Simulation summary

Calculations on HfGaGe (space group Cmcm, #63) with r2SCAN yield a net magnetic moment of 0.0 μB per atom.
With r2SCAN, we obtain for YFe4Ge2 (space group P42/mnm) a largest atomic moment of 2.70 μB, a magnetisation of 1.09 T, a size of the spin polarisation at Fermi level of 31 % and a lead of parallel spins over the best other order of 40 meV per magnetic atom. Experimentally, YFe4Ge2 (Pnnm) has an ordered moment of 0.63 μB (polycrystal, for Fe, 1.5 K, neutron powder diffraction).
Calculations on InRhO3 (space group P21/c) with HSE06 yield a computed least direct gap of 2.88 eV and a computed band gap with spin-orbit coupling of 2.87 eV.
With G0W0@r2SCAN (with r2SCAN's spin-orbit coupling added), we obtain for Ba2Ag2Te3 (space group C2/m) a computed least direct gap by G0W0 with spin-orbit coupling of 2.21 eV and a computed excess of the least direct gap over the band gap by G0W0 with spin-orbit coupling of 0.15 eV.
Calculations on V4GaC3 (space group P63/mmc) with LDA yield a volume of 10 Å³ per atom.
Calculations on MnHAsO4·H2O (space group P21) with r2SCAN+U+rVV10 yield a shear modulus of 21 GPa and a Young's modulus of 54 GPa.
Calculations on Ba4Mo3O10 (space group P21, #4) with r2SCAN yield a density of 6.36 g/cm³, an energy above competing phases of 54 meV/atom and a cohesive energy of 5.76 eV/atom.
Calculations on HfSiAs (space group P4/nmm, #129) with r2SCAN, for its lowest face yield a surface energy of 0.82 J/m² and a work function of 5.12 eV.
With r2SCAN, we obtain for SrRu3O9 (space group P6/mmm, #191) a shear modulus of 89 GPa and a Young's modulus of 229 GPa.
Calculations on a neutral Al-site vacancy in AlGe (space group P21/c, #14) with r2SCAN yield an energy of a vacancy of the least electronegative element of 2.24 eV and a change of the net moment by a vacancy of 0.00 μB.
With r2SCAN, we obtain for LaMg6Ge2 (space group P-3m1, #164) a formation energy of -0.3 eV per atom.
Calculations on the (211) surface of Ni4Cu4Zn (space group I4/mmm) with r2SCAN yield a work function of 4.4 eV.
Calculations on Ruddlesden-Popper Ba2ZrO4 with an optimally tuned hybrid (PBE-based) yield a tuned share of exact exchange at short range of 23.3 % and a spread of the Wannier function that it's tuned on of 1.63 Å².
Calculations on Zn8In7BP8S8 (space group R3m) with B3LYP yield a volume of 23 Å³ per atom.
With r2SCAN, we obtain for ZrSbH (space group P4/nmm, #129) a formation energy of -0.6 eV per atom.
Calculations on ScTaC2 (space group R-3m, #166) with r2SCAN+rVV10 yield a shear modulus of 191 GPa and a Young's modulus of 457 GPa.
With r2SCAN, we obtain for Ag2IrO4 (space group C2/m, #12) a bulk modulus of 116 GPa.
Calculations on the (02-21) surface of Er3Mn2Co7 (space group R-3m) with r2SCAN yield a surface energy of 1.9 J/m².
With PBEsol, we obtain for ZrMnGe (space group P-62m, #189) a formation energy of -0.6 eV per atom.
Calculations on MgGa2SnN4 (space group Pc, #7) with r2SCAN+rVV10 yield a shear modulus of 85 GPa and a Young's modulus of 219 GPa.
Calculations on α-germanium nitride(11-20) with r2SCAN+rVV10 (remark: may be polar) yield a surface energy of 2.2 J/m².
Calculations on Mg4Te3S (space group Pmm2) with r2SCAN+rVV10 yield a formation energy of -1.2 eV per atom.
With an optimally tuned hybrid (PBE-based), we obtain for AgCuGa2Se4 (space group I-4, #82) a tuned share of exact exchange at short range of 30.4 % and a spread of the Wannier function that it's tuned on of 2.51 Å².
Calculations on a dilute Pd impurity in YHf2N3 (space group P-3m1, #164) with r2SCAN yield a heat of solution of Pd of 1.65 eV, a heat of solution of Pd at saturation of 2.29 eV and a change of volume by one atom of Pd of 0.7 Å³.